DFT results

Cu3I2Br in Imm2 | HSE06 | computed minimum vertical gap between the valence and conduction bands: 2.45 eV
GeS in P1 | HSE06 | computed minimum vertical gap between the valence and conduction bands: 1.59 eV; vs measured: GeS (Pnma): smallest direct gap = 1.59 eV (single crystal, 295 K, photoreflectance)